Simulation summary

- CrMnWReTa4 (Pm), 2/2 superlattice: PET-OMat-S (machine-learned potential) volume 15.7 Å³ per atom
- BaMg2AuCd (I4mm): HSEsol+SOC volume 26.6 Å³ per atom
- FeZr3Hf3Se2 (P-62m), 1/1 superlattice: rVV10 volume 19.6 Å³ per atom
- Cu5Al (P-62m): DFT (PBEsol) volume 11.8 Å³ per atom
- In3Pt2 (P-3m1): DFT (PBEsol) volume 19.8 Å³ per atom
- GaAlCo2Ge2 (P21/c), 2/2 superlattice: PET-OMat-S (machine-learned potential) volume 14.8 Å³ per atom
- NbGaBa2O6 (Fm-3m): DFT (r2SCAN) volume 13.1 Å³ per atom
- Al3Rh2Ir (P4/mmm): HSE12s volume 13.0 Å³ per atom
- Ga2RuNiSc2 (Pmma), 2/2 superlattice: SevenNet-l3i5 (machine-learned potential) volume 16.2 Å³ per atom
- PbSnTe2 (P4/mmm), 1/1 superlattice: DFT (PBEsol) volume 32.3 Å³ per atom
- perovskite-type NbRbO3 (Amm2): SevenNet-l3i5 (machine-learned potential) volume 14.5 Å³ per atom [experiment: volume 13.63 Å³/atom (300 K, diffraction)]
- InAgS2 (R-3m): DFT (PBEsol) volume 19.2 Å³ per atom [experiment: volume 19.76 Å³/atom (diffraction)]
- MnP-type PdSi (Pnma): MACE-MPA-0 (machine-learned potential) volume 14.7 Å³ per atom [experiment: volume 14.65 Å³/atom (diffraction)]
- HfPtCo4 (F-43m): SevenNet-0 (machine-learned potential) volume 13.1 Å³ per atom
- GaZr3C (Cmcm): DFT (PBEsol) volume 17.3 Å³ per atom
- Cu3PtCo2 (Amm2): SevenNet-0 (machine-learned potential) volume 12.5 Å³ per atom